Calculated properties

trigonal ordered SnS1.75Se0.25 in #156; rev-vdW-DF2; volume per atom: 23 Å3/atom
rhombohedral Al4C3, (0001) in-plane biaxial strain of +1.6%; PBE+D3; hole effective mass (harmonic mean over directions): 0.764 m_e; energy difference ΔE with respect to the unstrained lattice: 7.682 meV/atom; ⟨σ_∥⟩ (tension positive): 6.525 GPa
monoclinic YTaO4 in #4; revPBE; hole effective mass (harmonic mean over directions): 1.880 m_e
PdNiSi2 in P21/m; revPBE (remark: doubtful: it includes the strain energy of another functional's geometry); ΔH_f: -0.4 eV atom⁻¹
trigonal AgCu2Al in #156, 7.5 GPa; EAM (force field); volume per atom: 14 Å3/atom
CrMoO6 in P4mm; GGA-PBE (remark: doubtful); volume per atom: 15 Å3/atom
monoclinic Sr2MnV2O9 in #4; PBE+U; maximum local spin moment: 1.960 μ_B
monoclinic ordered Sc0.6Al0.4N in #12, (100) in-plane biaxial strain of +1.5%; r²SCAN; volume per atom: 10 Å3/atom
trigonal ordered MoS1.5Se0.5 in #156, 1.5 GPa; HSE06@PBE; computed E_gap: 1.2 eV [observed: MoS1.5Se0.5 (alloy, P63/mmc): optical gap = 1.79 eV (1 layer, photoluminescence)]
ilmenite-type MgGeO3 in #148, 3 GPa; rigid-ion Morse (force field); volume per atom: 10 Å3/atom [observed: MgGeO3 (R-3) at ambient pressure: volume = 9.67 Å³/atom (diffraction)]
monoclinic GeSn2N4 in #11; PET-MAD-S 1.6 (machine-learned potential); lowest ω_opt(Γ) (< 0 if imaginary): 63.37 cm⁻¹
tetragonal Pb3SnSeTe3 in #123, uniaxial strain ε = -0.5% along [110]; GFN1-xTB (tight binding); volume per atom: 28 Å3/atom